Computed values

Crystal, Space group, Case, Method, Remark, Total magnetic moment per atom [μB/atom], observed
CrPd3Cu3, -, "(0001) film, about 11 Å thick (on the ordered crystal's own axes)", r²SCAN, not the ground state, 0.60, -
(110) cubic Ir1 Mn1 Sn1 Ti1 surface, F-43m, 6.5 Å thick layer, PBEsol, -, 0.60, -
(001) orthorhombic Fe2 Ni1 surface, Cmcm, 5.1 Å thick layer, PBEsol, -, 2.07, -
(100) tetragonal Cs1 K2 O4 Os1 surface, I-4m2, 16.0 Å thick layer, HSE06, -, 0.12, -
monoclinic Mn1 Pt1 S1 Se3, Pm, -, rev-vdW-DF2, -, 0.46, -
EuAuAs, P63/mmc, -, PBEsol, -, 2.33, "saturation moment per atom = 2.267 μB (in a saturating field, along c, 2 K, magnetisation isotherm)"
(11-20) rhombohedral F6 Fr1 Rh1 surface, R-3, 8.0 Å thick layer, r²SCAN, -, 0.25, -
Co2PdNi, I-4m2, -, PBEsol, -, 1.13, -
(100) orthorhombic Mo1 O3 Y1 surface, Pnma, 8.8 Å thick layer, PBEsol, "not the ground state; doubtful: the cells may be in different spin or electronic states, so their differences needn't come from the stated change", 0.03, -
Nb7Fe6, R-3m, "(10-11) surface, 4.2 Å film", r²SCAN, -, 1.13, -
(001) tetragonal Cr1 Ir4 surface, I4/m, 3.8 Å thick layer, PBEsol, doubtful, 0.35, -
(11-20) hexagonal GOS surface, P-3m1, 7.6 Å thick layer, r²SCAN, -, 2.80, -
tetragonal Ba1 Mn1 P1, P4/nmm, -, HSE06, -, 0.70, -
rock-salt neptunium antimonide, -, -, PBEsol+SOC, -, 1.73, -
monoclinic S2 Se4 Sn2 V1, Cm, "2D sheet, layer count 1", r²SCAN+D3(BJ), -, 0.11, -
tetragonal Cd4 Fe1 O1 Se4, I-4, -, LDA+SOC, -, 0.40, -